Computed values

Q: What does r²SCAN give for rhombohedral Al8HfC7 (#166)?
A: The cell volume per atom is 12 Å³ per atom.

Q: What does GGA-PBEsol give for MgZnAlO2(BO3) (Pbam)?
A: The cell volume per atom is 9 Å³ per atom.

Q: What does r²SCAN give for Ba2CaH6 (Fm-3m)?
A: The cell volume per atom is 17 Å³ per atom.

Q: What does r2SCAN+rVV10 give for trigonal Ga2Hg2Nb6C3 (#164)?
A: The cell volume per atom is 15 Å³ per atom.

Q: What does r2SCANh give for monoclinic NbAg6P5N12 (#7)?
A: The cell volume per atom is 12 Å³ per atom.

Q: What does r²SCAN give for tetragonal Ca14NaB5N15 (#83)?
A: The cell volume per atom is 14 Å³ per atom.

Task: estimate the r²SCAN result for orthorhombic Sc2BO (#63).
Answer: cell volume per atom 12 Å³ per atom

Q: What does r²SCAN give for tetragonal Na2CaMn2GeV2O12 (#142)?
A: The cell volume per atom is 12 Å³ per atom.

Q: What does r2SCAN+rVV10 give for cubic MoTlO3 (#221)?
A: The cell volume per atom is 13 Å³ per atom.

Task: estimate the r²SCAN result for orthorhombic FeZrSi2 (#55).
Answer: cell volume per atom 14 Å³ per atom

Q: What does r²SCAN give for Rb2NiSe2 (Immm)?
A: The cell volume per atom is 28 Å³ per atom.

Q: What does r2SCAN+rVV10 give for monoclinic Ga3Zn5MgSb3N12 (#7)?
A: The cell volume per atom is 12 Å³ per atom.

Task: estimate the r²SCAN result for orthorhombic AcRb2F5 (#63).
Answer: cell volume per atom 20 Å³ per atom

Task: estimate the r²SCAN result for monoclinic TaSrBaRb3O6 (#5).
Answer: cell volume per atom 18 Å³ per atom

Task: estimate the r²SCAN result for rhombohedral Zr5Hf2N8 (#166).
Answer: cell volume per atom 12 Å³ per atom

Task: estimate the r²SCAN result for trigonal Be2TaZrSi2 (#164).
Answer: cell volume per atom 14 Å³ per atom

Q: What does r²SCAN give for orthorhombic Zn2Ni (#62)?
A: The cell volume per atom is 12 Å³ per atom.

Q: What does HSE06 give for monoclinic Sc2GeO5 (#15)?
A: The cell volume per atom is 13 Å³ per atom.
In experiments on it, the volume is 12.69 Å³/atom (diffraction).

Task: estimate the r2SCAN+rVV10 result for hexagonal Nb3CsGeAs4 (#191) (spin-unpolarized).
Answer: cell volume per atom 25 Å³ per atom

Q: What does r2SCAN+rVV10 give for tetragonal CaSrSi (#129)?
A: The cell volume per atom is 31 Å³ per atom.
Experimentally, CaSrSi (Pnma) has a volume of 30.63 Å³/atom (diffraction).

Task: estimate the r²SCAN result for trigonal AlFeN2 (#156).
Answer: cell volume per atom 11 Å³ per atom

Q: What does r²SCAN give for tetragonal TaAgBa2O5 (#123)?
A: The cell volume per atom is 16 Å³ per atom.

Q: What does r²SCAN give for trigonal Na3C2As (#164)?
A: The cell volume per atom is 19 Å³ per atom.

Q: What does r²SCAN give for monoclinic Ru27La8CaSi17C (#8)?
A: The cell volume per atom is 16 Å³ per atom.

Task: estimate the GGA-PBEsol result for rhombohedral perovskite AlBiO3.
Answer: cell volume per atom 11 Å³ per atom

Q: What does r2SCAN+rVV10 give for trigonal Zn3Ge5Te9 (#156)?
A: The cell volume per atom is 28 Å³ per atom.

Task: estimate the r²SCAN result for CaBe2P2 (P-3m1).
Answer: cell volume per atom 16 Å³ per atom

Task: estimate the r²SCAN result for L21 Ni2MgSb.
Answer: cell volume per atom 14 Å³ per atom
When Ni2MgSb (Fm-3m) is measured, the volume is 13.84 Å³/atom (diffraction).

Q: What does HSE06+D3 give for tetragonal BaCsSb (#129)?
A: The cell volume per atom is 49 Å³ per atom.

Q: What does r²SCAN give for tetragonal Al4Pd2Ni13Ta (#83)?
A: The cell volume per atom is 12 Å³ per atom.

Task: estimate the r²SCAN result for Y3Pd2 (P4/mbm) (no spin).
Answer: cell volume per atom 24 Å³ per atom

Q: What does r²SCAN give for PdGa5Al3O14 (R3)?
A: The cell volume per atom is 10 Å³ per atom.